Calculated properties

formula	space group	case	functional	result	experiment
α-germanium telluride	-	-	PBEsol	second-order elastic constant C33 56.78 GPa; second-order elastic constant C44 41.49 GPa; Poisson's ratio (Voigt–Reuss–Hill average) 0.198; longitudinal acoustic velocity (polycrystalline average) 3.739 km/s; polycrystalline shear wave velocity 2.295 km/s; Debye characteristic temperature from elastic data 254.1 K	Poisson's ratio 0.25 (rhombohedral, ceramic, 300 K, derived from ultrasonic sound velocities), longitudinal speed of sound 3.3 km/s (polycrystal, resonant ultrasound spectroscopy), transverse speed of sound 1.8 km/s (polycrystal, resonant ultrasound spectroscopy), Debye temperature 215.3 K (rhombohedral, ceramic, 300 K, from elastic constants, derived from ultrasonic sound velocities)
ordered ZnS0.5Te0.5	R3m, No. 160	under biaxial strain of +2.25% in the (0001) plane	HSE06@PBE	calculated minimum direct band gap 1.150 eV	-
YAg2Cd	Fm-3m, No. 225	-	PET-OMAD-S (machine-learned potential)	average volume per atom 20.2 Å3/atom	-
B2NP	I-42d	+1.5% biaxial strain in the (110) plane	PBEsol	average volume per atom 8.7 Å3/atom	-